Simulation summary

ZrTe₂ [P3̄m1] by DFT-LDA -> near-Fermi-level density of states (DOS, window half-width ≈ 0.2 eV) 0.337 states/eV per atom, mean Fermi velocity ⟨vF⟩ 5.574 10⁵ m/s
W2Nb2Se3STe4 [P3m1] by rVV10 (remark: doubtful: the cell and its end members may not have kept one structure) -> formation energy referenced to the P3m1 phases of WNbS₂Te₂ and WNbSe₂Te₂ 7.154 meV atom⁻¹
HfZrO4 [I41/a], (110) surface, 7.1 Å film by HSE06@PBE -> theoretical band gap 5.5 eV
ZnMg₂O₃ [P1̄], neutral vacant Mg site (VMg) (site 1 of 2), periodic cell with 24 atoms by LAK -> net spin magnetisation per cell 2 μB, largest atomic spin magnetic moment 0.295 μB
beta-GaS [P63/mmc], As substituting for S, 1 in 16 by optB88-vdW (remark: doubtful: the moment doesn't fit the electron count, so bands are partly filled on this k-mesh) -> theoretical widest DOS gap near the Fermi level EF 1.131 eV, theoretical energy separation between the highest filled and lowest empty states 0.000 eV [experiment: undoped GaS (P63/mmc): band gap = 2.5 eV]
luzonite-type Ga₃InP₄ [P4̄3m] by PET-MAD-S 1.6+D3(BJ) (machine-learned potential) -> modulus of rigidity (Hill average) 44.50 GPa, E_Hill 112.1 GPa, formation energy referenced to the F4̄3m phases of InP and GaP 23.05 meV atom⁻¹, νH 0.259, Vickers hardness (empirical model) 6.719 GPa, longitudinal acoustic velocity (polycrystalline average) 5.592 km s⁻¹
GaP, slab model of the (110) surface, ≈10 Å thick, P → Sb substitution at the outermost P sites by DFT (PBEsol) -> workfunction 4.1 eV
rocksalt RbI [Fm3̄m], neutral vacant I site (VI), supercell size: 32 atoms, chemical potential limit: I-rich by PBE+D3(BJ) (remark: doubtful: it includes the strain energy of another functional's geometry) -> defect formation energy 4.2 eV
beta-Sn, (100) slab, 14.5 Å slab by WC (remark: doubtful: it includes the strain energy of another functional's geometry) -> γ_surf 0.5 J/m^2 [experiment: Sn (I41/amd): mean surface energy = 0.685 J/m² (in Sn vapour, wire stretching)]
NiAs-type CrTe, (101̄0) slab, 7.0 Å slab by DFT (PBEsol) -> workfunction 4.5 eV
MoWS₄ [C2/m], atomically thin sheet, 1-layer-thick film by PBE0@PBE -> theoretical band gap 3.0 eV [experiment: MoWS4 (alloy, P63/mmc): band gap = 2.2 eV (1 layer, 300 K, scanning tunnelling spectroscopy)]
TiNbO4 [Imm2] by r2SCAN meta-GGA -> E_f -3.0 eV atom⁻¹
Ge3SiO8 [C2/m], neutral Ge vacancy (site 1 of 2), 48-atom cell, from the pure elements by SevenNet-0 (machine-learned potential) -> defect formation energy 11.5 eV
ZnNa₂GeO₄ [C2/m], (010) slab, 7.6 Å slab by HSE06@PBE -> ionisation energy 5.7 eV
AlGa₂As₃ [Imm2], (010) slab, 18.1 Å slab by DFT (PBEsol) -> ionisation energy 5.1 eV
VF2 [P42/mnm] by DFT (PBE) -> average volume per atom 13 Å^3/atom [experiment: volume = 12.44 Å³/atom (diffraction)]
PbZnNP [P3m1], (112̄0) slab, 5.7 Å slab by rVV10 (remark: doubtful: it includes the strain energy of another functional's geometry) -> γ_surf 0.8 J/m^2
AlNb₂C MAX phase by DFT (PBEsol) -> near-Fermi-level density of states (DOS, window half-width ≈ 0.2 eV) 0.395 states/eV per atom
Ca6N2BiSb [Fm-3m] by r2SCAN meta-GGA -> ω_max(Γ) of the simulation cell 425.2 cm-1, formation energy referenced to the Pm3̄m phases of Ca₃NBi and Ca₃NSb 0.606 meV atom⁻¹
γ-AlLiO₂, (001) slab, 7.9 Å slab by LAK -> CBM depth below vacuum 2.3 eV
InAl₃Ag₄Te₈ [C2] by r2SCAN meta-GGA -> directional harmonic mean hole mass ⟨1/mh*⟩⁻¹ 0.283 m0, formation energy referenced to the I4̄2d phases of AgInTe₂ and AgAlTe₂ 2.544 meV atom⁻¹
Ge₂BiSbTe₅ [Cm], (010) slab, 9.1 Å slab by r2SCAN meta-GGA -> ionisation energy 4.7 eV
NiPdSi₂ [Pmm2] by MACE-MPA-0 (machine-learned potential) -> E_f -0.4 eV atom⁻¹
WTiGe [P6̄2m] by PET-OMat-S (machine-learned potential) -> lowest Γ-point phonon frequency excluding acoustic modes (imaginary reported as negative) 98.33 cm-1
CoLaSi [P4/nmm], neutral Si antisite on the Co site (SiCo), 24-atom cell, chemical potentials of the pure elements by DFT (PBEsol) -> defect formation energy 0.9 eV
low quartz (SiO₂), (0001) slab, 12.9 Å slab by DFT (PBEsol) -> ionisation energy 8.4 eV [experiment: SiO2 (amorphous): ionisation energy = 9.4 eV]
SrBiO2Br [Cmcm] by DFT (PBE) -> average volume per atom 22 Å^3/atom [experiment: volume = 20.88 Å³/atom (diffraction)]
CuPt-ordered Ga2AsSb [R3m], (11-20) surface, 4.2 Å film by PBE+D3(BJ) (remark: doubtful: it includes the strain energy of another functional's geometry) -> γ_surf 0.6 J/m^2
L12 AuCu₃, (111) slab, 4.4 Å slab by DFT (PBE) -> mean NN distance 2.617 angstrom, height difference between the highest and lowest nuclei in the film 2.437 angstrom, shortest interatomic contact 2.592 angstrom
CuAuO₄F₂ [C2], atomically thin sheet, 1-layer-thick film by PBE+D3 -> ionisation energy 6.6 eV
hcp Pd, (101̄0) slab, 11.8 Å slab by DFT (PBE) (remark: doubtful: it includes the strain energy of another functional's geometry) -> γ_surf 1.4 J/m^2 [experiment: Pd (fcc, Fm-3m): mean surface energy = 2.1 J/m²]
Bi₃SbTe₆ [Cm], atomically thin sheet, 2 monolayers by PBE+D4 (remark: doubtful) -> CBM depth below vacuum 4.4 eV